{"formula": "Al10Ge2O19", "sg": "Cmc2_1", "case": "F at the O position (F(O)) (site 15 of 15), 1 out of 38", "xc": "DFT (r2SCAN)", "total magnetic moment per cell [Bohr magnetons]": 1, "maximum local spin moment [Bohr magnetons]": 0.183}
{"formula": "Ti4NbMo3C4", "sg": "R3m", "xc": "DFT (LDA)", "density of states within about 0.4 eV of the Fermi energy [states/eV per atom]": 0.820}
{"formula": "CaZn2", "sg": "P6_3/mmc", "case": "Al at the Zn position (Al(Zn)) (6-fold site), 1 out of 24", "xc": "DFT-PBEsol", "density of states within about 0.4 eV of the Fermi energy [states/eV per atom]": 0.448}
{"formula": "ScCu5", "sg": "P6/mmm", "xc": "PET-MAD-S 1.6 (machine-learned potential)", "bulk modulus B [GPa]": 113}
{"formula": "Rb3Cd2Cl7 (100) surface", "sg": "I4/mmm", "case": "7.8-Å-thick slab", "xc": "r²SCAN+D4", "valence band maximum below the vacuum level [eV]": 6.34}
{"formula": "Ra2CaPtO6", "sg": "Fm-3m", "xc": "hybrid DFT (HSE06)", "remark": "doubtful: the cells may differ in a second way, such as a distortion that only some of them made, so their differences needn't come from the stated change", "density of states within about 0.4 eV of the Fermi energy [states/eV per atom]": 0.610}
{"formula": "Hf4ZnN3", "sg": "P6_3/mmc", "case": "Cd at the Zn position (Cd(Zn)), 1 out of 6", "xc": "SevenNet-l3i5 (machine-learned potential)", "substitution energy [eV]": 0.17}
{"formula": "BaIrIn2", "sg": "Cmcm", "xc": "BEEF-vdW", "remark": "doubtful: it includes the strain energy of another functional's geometry", "ΔHf [eV atom⁻¹]": -0.37}
{"formula": "TiS3", "sg": "P2_1/m", "case": "I at the S position (I(S)) (site 1 of 3), 16.7% I-doped", "xc": "r²SCAN+D3(BJ)", "cell length a [Å]": 5.490, "lattice parameter b [Å]": 3.439, "unit cell dimension c [Å]": 9.093, "average distance from the dopant atom to the nearest neighboring atom [Å]": 2.732, "lattice volume change on a per-atom basis [%]": 14.83}
{"formula": "Cs2PbBrI3", "sg": "Immm", "case": "(100) surface, 8.8 Å film", "xc": "hybrid DFT (HSE06)", "theoretical electronic band gap [eV]": 2.60}
{"formula": "ordered Cs1.5Rb0.5TeCl4Br2", "sg": "P-4m2", "xc": "DSH", "theoretical electronic band gap [eV]": 4.44}
{"formula": "TlSe-type TlS (100) surface", "case": "3.8-Å-thick slab", "xc": "r²SCAN+rVV10", "remark": "doubtful: it includes the strain energy of another functional's geometry", "surface energy per unit area [J m-2]": 0.34}
{"formula": "LiPoO2Br (010) surface", "sg": "P2_1/m", "case": "6.1-Å-thick slab", "xc": "PET-MAD-S 1.6 (machine-learned potential)", "surface energy per unit area [J m-2]": 0.49}
{"formula": "Hf3Rh3Ni2B", "sg": "P-62m", "case": "neutral antisite Rh on the Ni sublattice (Rh(Ni)), relative to the pure elements, supercell of 27 atoms", "xc": "DFT (r2SCAN)", "energy of formation [eV]": -0.15}
{"formula": "alpha-LiBi", "xc": "optB86b-vdW", "theoretical electronic band gap [eV]": 0.00, "lab value": "band gap = 0 eV (a metal, no gap)"}
{"formula": "Zr6ZnSb2 (10-10) surface", "sg": "P-62m", "case": "19.8-Å-thick slab", "xc": "hybrid DFT (HSE06)", "density of states within about 0.2 eV of the Fermi energy [states/eV per atom]": 0.572}
{"formula": "MgCd2S3 (100) surface", "sg": "Cmc2_1", "case": "18.4-Å-thick slab", "xc": "WC", "electron affinity [eV]": 4.01}
{"formula": "Ir2O2F3", "sg": "C2/c", "xc": "DFT-PBEsol", "bulk modulus B [GPa]": 143}
{"formula": "SrPtIn", "sg": "Pnma", "xc": "TM", "density of states within about 0.4 eV of the Fermi energy [states/eV per atom]": 0.523}
{"formula": "GeSi7", "sg": "I-42m", "case": "Al substituting for Si (site 2 of 3), 1 in 28", "xc": "AM05", "theoretical largest eigenvalue gap in the neighborhood of the Fermi level [eV]": 0.269, "theoretical HOMO-LUMO gap [eV]": 0.000}
{"formula": "InBiO4", "sg": "P2/c", "case": "neutral O vacancy (next to 2 Bi and 1 In), 24-atom cell, from the pure elements", "xc": "hybrid DFT (HSE06)", "energy of formation [eV]": 1.71}
{"formula": "Zr2ZnAl", "sg": "I4/mmm", "case": "Ga at the Al position (Ga(Al)), 1 out of 8", "xc": "DFT (r2SCAN)", "density of states within about 0.4 eV of the Fermi energy [states/eV per atom]": 0.686}
{"formula": "ordered TiTa0.5Nb0.5N2 (100) surface", "sg": "I4/mmm", "case": "10.8-Å-thick slab", "xc": "DFT-PBEsol", "surface energy per unit area [J m-2]": 1.40}
{"formula": "Ta2MoMnRu2", "sg": "I4mm", "xc": "DFT (r2SCAN)", "density [g/cc]": 13.25, "avg. NN distance rNN [Å]": 2.650, "cell length a [Å]": 4.251, "unit cell dimension c [Å]": 19.83, "average distance between Ta and its 14 nearest neighbours [Å]": 2.860, "average distance between Mo and its 14 nearest neighbours [Å]": 2.892}
{"formula": "Ca2Mg3Pd", "sg": "R-3m", "xc": "HSE12", "density of states within about 0.4 eV of the Fermi energy [states/eV per atom]": 0.435}
{"formula": "K4RhO5", "sg": "I4", "xc": "DD-PBE0", "theoretical largest eigenvalue gap in the neighborhood of the Fermi level [eV]": 2.821, "theoretical HOMO-LUMO gap [eV]": 2.821, "maximum local spin moment [Bohr magnetons]": 1.319}
{"formula": "Hf6PdGa2", "sg": "P-62m", "xc": "DFT (r2SCAN)", "density of states within about 0.4 eV of the Fermi energy [states/eV per atom]": 0.805}
{"formula": "Na3VBr6", "sg": "C2", "xc": "PET-OMat-S (machine-learned potential)", "average volume per atom [Å^3/atom]": 30.8}
{"formula": "Sn5PbSe8", "sg": "C2/m", "xc": "r²SCAN+rVV10", "remark": "doubtful: the cell and its end members may not have kept one structure", "mixing energy relative to Sn3Se4 and Pb3Se4 in the R-3m structure [meV per atom]": 0.695}
{"formula": "Ag2CO3", "sg": "P21/m", "case": "Ir substituting for Ag, 12.5% Ir", "xc": "HLE17", "total magnetic moment per cell [Bohr magnetons]": 2.006, "maximum local spin moment [Bohr magnetons]": 1.510}
{"formula": "SnBr2", "sg": "P-3m1", "case": "2D sheet, 4-layer-thick film", "xc": "r²SCAN+rVV10", "electron affinity [eV]": 4.25}
{"formula": "SnBiSbTe4", "sg": "P2/m", "xc": "rVV10", "lowest zone-centre optic mode frequency (negative when imaginary) [cm⁻¹]": 30.20}